Q: What does PBEsol give for the (1 0 1) facet of ε-titanium hydride (10.1-Å-thick slab)?
A: The E_surf is 1.5 J/m2.

Q: What does PBE give for the (1 1 0) facet of half-Heusler NiMnSb (4.2-Å-thick slab)?
A: The calculated energy band gap is 0.0 eV.
In experiments on bulk NiMnSb (C1_b half-Heusler, F-43m), the band gap is 0 eV (metallic, no gap).

Task: estimate the r2SCAN result for YInAl6O12 (P1).
Answer: ΔH_mix relative to InAl3O6 (Cm) and YAl3O6 (Cm) -0.361 meV atom⁻¹

Task: estimate the PBEsol result for a two-dimensional crystal of InAlSe2.
Answer: ΔEf -0.6 eV/atom

Task: estimate the PBE result for a neutral Zr-on-Ti antisite defect (Zr_Ti) in Sr3ZrTi2O9 (P-3m1) (pure-element reservoirs, 30-atom supercell) (remark: doubtful: it includes the strain energy of another functional's geometry).
Answer: defect formation enthalpy ΔHf 0.6 eV

Task: estimate the r2SCAN result for the (0 0 1) facet of bcc indium (11.2-Å-thick slab).
Answer: vacuum work function 3.9 eV
As measured, In (I4/mmm) has a work function of 4.12 eV.

Task: estimate the PBEsol result for a neutral Pb vacancy defect (Vac_Pb) in PbSnS2 (P-1) (pure-element reservoirs, 32-atom supercell) (remark: doubtful).
Answer: defect formation enthalpy ΔHf 1.1 eV

Task: estimate the LDA result for Ca3SnTe4 (Pm-3m).
Answer: volume per atom 31 Å³/atom

Q: What does r2SCAN give for As substituting for Se (site 1 of 2) in Pt2SSe2Te (Pm) (1 in 8) (remark: doubtful: it includes the strain energy of another functional's geometry)?
A: The substitution energy is 0.2 eV.

Q: What does PBEsol give for a neutral Hf vacancy defect (Vac_Hf) (site 2 of 2) in Hf3ZrO8 (P-42m) (pure-element reservoirs, 24-atom supercell)?
A: The defect formation enthalpy ΔHf is 16.7 eV.

Q: What does PBE give for the (0001) facet of W4Cr (R-3m) (13.5-Å-thick slab)?
A: The vacuum work function is 4.2 eV.

Q: What does PBE+D3(BJ) give for a substitutional Sc impurity at the Y site (Sc_Y) in YCI (C2/m) (12.5% Sc doping)?
A: The near-Fermi-level density of states (DOS, window half-width ≈ 0.4 eV) is 0.264 states/eV per atom.

Task: estimate the PBEsol result for a neutral Cr vacancy defect (Vac_Cr) (4-fold site) in chromium(II,III) fluoride (C2/c) (28-atom simulation cell).
Answer: total spin magnetic moment of the cell 22 μ_B and maximum spin magnetic moment on a single atom 2.883 μ_B

Q: What does PBE give for TaMoN2 (P-3m1)?
A: The unit-cell edge length a is 2.892 Å and the unit-cell parameter c is 5.783 Å.

Q: What does PET-MAD-S 1.6 (machine-learned potential) give for a neutral Na vacancy defect (Vac_Na) in NaAg2 (Fd-3m) (sodium-rich, 24 atoms/cell)?
A: The defect formation enthalpy ΔHf is 1.2 eV.

Q: What does PBE give for WMoSi4 (Cmme)?
A: The ΔEf is -0.4 eV/atom.

Q: What does PBE give for a neutral Ga-on-As antisite defect (Ga_As) in Ga2Al2N3As (P3m1) (pure-element reservoirs, 32-atom supercell)?
A: The defect formation enthalpy ΔHf is -0.6 eV.

Q: What does PBEsol give for Mn2CoNi (P4/mmm) (remark: doubtful)?
A: The near-Fermi-level density of states (DOS, window half-width ≈ 0.2 eV) is 0.828 states/eV per atom.

Task: estimate the r2SCAN result for the (0 1 0) facet of iron arsenic sulfide (P21/c) (8.4-Å-thick slab) (remark: doubtful: it includes the strain energy of another functional's geometry).
Answer: E_surf 1.3 J/m2

Task: estimate the PET-OMat-S+D3(BJ) (machine-learned potential) result for the (0 1 0) facet of hafnium silicate (Cmmm) (6.5-Å-thick slab).
Answer: E_surf 1.3 J/m2

Q: What does rev-vdW-DF2 give for a neutral Ge interstitial in Si2CGe (Pmm2) (32-atom cell, from the pure elements) (remark: doubtful: it includes the strain energy of another functional's geometry)?
A: The defect formation enthalpy ΔHf is 1.4 eV.

Q: What does PBEsol give for the (010) surface of SnSiO4 (Cmmm) (13.0 Å film)?
A: The calculated Eg^dir is 1.440 eV.

Task: estimate the PBEsol result for Zn substituting for Cu in Cu2O (Pn-3m) (1 in 16).
Answer: calculated largest spacing between adjacent energy levels near the Fermi level 0.336 eV and calculated energy of the lowest unoccupied state relative to the highest occupied state 0.000 eV
Experimentally, undoped Cu2O (Pn-3m) has a band gap of 2.1 eV (direct).

Q: What does LDA give for the (1 1 0) facet of CsCl-type ruthenium monosilicide (Pm-3m) (16.6-Å-thick slab) (remark: doubtful)?
A: The near-Fermi-level density of states (DOS, window half-width ≈ 0.2 eV) is 0.318 states/eV per atom.

Task: estimate the PBE result for a sheet of Ta2NbSnTe4Se4.
Answer: ΔEf -0.4 eV/atom

Task: estimate the PBEsol result for a substitutional Cd impurity at the Al site (Cd_Al) (3-fold site) in Ga2AlN2P (P3m1) (1/6 substitution).
Answer: near-Fermi-level density of states (DOS, window half-width ≈ 0.4 eV) 0.063 states/eV per atom

Q: What does PBE give for a neutral interstitial H atom (H_i) in tetragonal tungsten disilicide (I4/mmm) (27-atom simulation cell)?
A: The near-Fermi-level density of states (DOS, window half-width ≈ 0.4 eV) is 0.154 states/eV per atom.

Task: estimate the PBEsol result for a substitutional Bi impurity at the Se site (Bi_Se) in Zn4S3Se (Pmm2) (1/4 substitution) (remark: doubtful: the moment doesn't fit the electron count, so bands are partly filled on this k-mesh).
Answer: total spin magnetic moment of the cell 0.776 μ_B and maximum spin magnetic moment on a single atom 0.208 μ_B

Task: estimate the BLYP result for the (0 0 1) facet of NaCl-type tin selenide (12.0-Å-thick slab).
Answer: electron affinity 3.2 eV
Measurements on SnSe (orthorhombic (GeS-type, Pnma)) find an electron affinity of 4.03 eV ((100) face, photoemission plus optical absorption).

Q: What does r²SCAN+D3(BJ) give for a two-dimensional crystal of 4H-tin disulfide (thickness of 4 layers)?
A: The electron affinity is 5.3 eV.
In the lab, SnS2 (P-3m1) shows an electron affinity of 4.24 eV.

Q: What does HSE06 give for a slab cut parallel to the (10-10) plane of aluminum arsenide (thickness: approx. 14 Å)?
A: The electron affinity is 3.6 eV.

Q: What does MACE-MPA-0 (machine-learned potential) give for YMn6SnSi3Ge2 (P-6m2)?
A: The volume per atom is 15 Å³/atom.